Computed values

Measurements on MgTe (P63mc) find a volume of 33.00 Å³/atom (diffraction). PBEsol+D3(BJ) gives MgTe in F-43m an average volume per atom of 32.8 Å³ per atom.
HSE06+D3(BJ) predicts that the vanadium cadmium bromide VCdBr4 in C2/m, #12 has a lowest optical phonon frequency at Γ (imaginary shown as negative) of 61.53 cm-1.
r2SCAN predicts that the silver cadmium indium sulfide AgCd2InS4 in I-42m, #121 (6 GPa) has an average volume per atom of 23.0 Å³ per atom.
r2SCAN predicts that AgBC4N4 in P-43m, #215 (under uniaxial strain of +1.5% in the [111] direction) has a calculated E_gap of 4.61 eV.